brucite-type H2CdO2, +0.5% biaxial strain in the (0001) plane
functional: LDA
elastic strain energy: 0.244 meV per atom
direction-averaged in-plane stress σip (positive for tension): 0.805 GPa

nitratine (NaNO3) (R-3c), -3% biaxial strain in the (0001) plane
functional: GGA-PBE
remark: without LO-TO splitting
highest optical phonon frequency at Γ: 1373 1/cm
experiment: NaNO3 (R-3c): highest zone-centre phonon = 1384 cm⁻¹ (powder, film, micro-Raman)

HfNbO4 (P-4m2), at 15 GPa
functional: SevenNet-0 (machine-learned potential)
cell volume per atom: 10.4 Å³/atom

wurtzite aluminum antimonide
functional: GGA-PBEsol
G_VRH: 28.00 GPa
polycrystalline Young's modulus (Hill): 71.59 GPa
elastic constant C11: 95.17 GPa
elastic constant C12: 37.42 GPa
elastic constant C13: 27.31 GPa
experiment: AlSb (F-43m): shear modulus = 31.9 GPa; AlSb (zincblende, F-43m): Young's modulus = 79.4 GPa (isotropic polycrystal average)